Within PBEsol+D3, Zn3SeTe2 [I-4m2] (remark: without LO-TO splitting) is found to have a top zone-centre optical mode of 213 cm-1. MgCu2-type SrAl2 [Fd-3m] was studied in PET-MAD-S 1.6 (machine-learned potential) (remark: without LO-TO splitting), where its top zone-centre optical mode equals 266 cm-1. Within PBEsol, orthorhombic perovskite barium titanium oxide (uniaxial strain ε = -1.5% along [010]) (remark: without LO-TO splitting) is found to have a top zone-centre optical mode of 519 cm-1. Experiment gives unstrained BaTiO3 (Amm2) a highest zone-centre phonon of 532 cm⁻¹ (Raman scattering). Within Stillinger-Weber (force field), an atomically thin sheet of ordered W0.5Mo0.5S2 (+1% equibiaxial in-plane strain) (remark: without LO-TO splitting) is found to have a top zone-centre optical mode of 498 cm-1. Within PET-OMAD-S (machine-learned potential), rhombohedral BaPb3S2Se2 [R-3m] (remark: without LO-TO splitting) is found to have a top zone-centre optical mode of 208 cm-1. An atomically thin sheet of ZrSe2 (zirconium(IV) selenide) (uniaxially strained by +1.2% along a shortest lattice vector) was studied in GFN1-xTB (tight binding) (remark: without LO-TO splitting), where its top zone-centre optical mode equals 205 cm-1. cubic CaH2 (calcium dihydride) [Fm-3m] was studied in PET-MAD-S 1.6 (machine-learned potential) (remark: without LO-TO splitting), where its top zone-centre optical mode equals 952 cm-1. half-Heusler ThPtSn was studied in PET-OMat-S (machine-learned potential) (remark: without LO-TO splitting), where its top zone-centre optical mode equals 134 cm-1. AlCu [P4/mmm] (+2.25% biaxial strain in the (001) plane) was studied in vdW-DF-cx (remark: without LO-TO splitting), where its top zone-centre optical mode equals 269 cm-1. Within PET-MAD-S 1.6 (machine-learned potential), trigonal ordered MgS0.5Se0.5 [P3m1] (remark: without LO-TO splitting) is found to have a top zone-centre optical mode of 372 cm-1. Within MACE-MPA-0 (machine-learned potential), Mg2HgIn2Sn [Pm] (remark: without LO-TO splitting) is found to have a top zone-centre optical mode of 186 cm-1. AgAlO2 [P63/mmc] (+0.5% biaxial strain in the (0001) plane) was studied in PBEsol (remark: without LO-TO splitting), where its top zone-centre optical mode equals 776 cm-1. As measured, unstrained AgAlO2 (3-layer polytype, R-3m) has a highest zone-centre phonon of 711 cm⁻¹ (powder, Raman). Ag2MgHgAs2S6 [P1] was studied in PET-OMat-S (machine-learned potential) (remark: without LO-TO splitting), where its top zone-centre optical mode equals 361 cm-1. chalcopyrite cadmium germanium diarsenide was studied in PBEsol (remark: without LO-TO splitting), where its top zone-centre optical mode equals 258 cm-1. Experiment gives CdGeAs2 (I-42d) a highest zone-centre phonon of 273.7 cm⁻¹ (room-temperature micro-Raman). Within PBE, rock-salt ZrN [Fm-3m] (remark: without LO-TO splitting) is found to have a top zone-centre optical mode of 480 cm-1. Within PBEsol, hcp Sm [P63/mmc] (remark: without LO-TO splitting) is found to have a top zone-centre optical mode of 90 cm-1. Within PBE+D3(BJ), trigonal Al4TeSe2S [P3m1] (remark: without LO-TO splitting) is found to have a top zone-centre optical mode of 461 cm-1. orthorhombic InS (indium(II) sulfide) [Pnnm] (+3.6% biaxial (100) strain at constant perpendicular cell length) was studied in PBE (remark: without LO-TO splitting), where its top zone-centre optical mode equals 304 cm-1. Measurements on unstrained InS (Pnnm) find a highest zone-centre phonon of 317.6 cm⁻¹ (single crystal, 300 K, Raman scattering). hexagonal WSeTe [P6_3mc] ((0001) biaxial strain, ε = -2.25%) was studied in PBE+D3(BJ) (remark: without LO-TO splitting), where its top zone-centre optical mode equals 285 cm-1. Within MACE-MPA-0 (machine-learned potential), cubic Fe7Ru [Im-3m] (remark: without LO-TO splitting) is found to have a top zone-centre optical mode of 255 cm-1. Within r2SCAN+rVV10, Al4Se3S [P3m1] (remark: without LO-TO splitting) is found to have a top zone-centre optical mode of 471 cm-1. Within PBEsol, orthorhombic SrHfO3 (strontium hafnium oxide) [Amm2] (remark: without LO-TO splitting) is found to have a top zone-centre optical mode of 597 cm-1. Lu2GaAlO6 [Cm] was studied in MACE-MPA-0 (machine-learned potential) (remark: without LO-TO splitting), where its top zone-centre optical mode equals 756 cm-1. cubic ordered Mo3Al0.5Ga0.5 [Pm-3] was studied in PET-MAD-S 1.6 (machine-learned potential) (remark: without LO-TO splitting), where its top zone-centre optical mode equals 332 cm-1. wurtzite AlN [P63mc] (+3% biaxial strain in the (0001) plane, other dimensions held) was studied in r2SCAN (remark: without LO-TO splitting), where its top zone-centre optical mode equals 703 cm-1. As measured, AlN (F-43m) has a highest zone-centre phonon of 646 cm⁻¹ (film, infrared spectroscopic ellipsometry). hexagonal ScNbS4 [P-6m2] was studied in PBE+D3(BJ) (remark: without LO-TO splitting), where its top zone-centre optical mode equals 373 cm-1. orthorhombic GaAlPAs [Pmm2] ((001) biaxial strain, ε = -0.5%) was studied in PBEsol (remark: without LO-TO splitting), where its top zone-centre optical mode equals 435 cm-1. Within SevenNet-0 (machine-learned potential), trigonal W2MoCrN4 [P-3m1] (remark: without LO-TO splitting) is found to have a top zone-centre optical mode of 575 cm-1. Pb2BiNbO6 [P4/mmm] was studied in MACE-MPA-0 (machine-learned potential) (remark: without LO-TO splitting), where its top zone-centre optical mode equals 690 cm-1. Within PET-OMAD-S (machine-learned potential), TiSiO4 [P-6m2] (+3% uniaxial strain along [1-100]) (remark: without LO-TO splitting) is found to have a top zone-centre optical mode of 1181 cm-1. Within PBEsol, tetragonal Au2CuAl [I-4m2] (remark: without LO-TO splitting) is found to have a top zone-centre optical mode of 228 cm-1. Al2O3 [P-4m2] was studied in rigid-ion Morse (force field) (remark: without LO-TO splitting), where its top zone-centre optical mode equals 958 cm-1. In the lab, Al2O3 (corundum, R-3c) shows a highest zone-centre phonon of 751 cm⁻¹ (ceramic, Raman backscattering).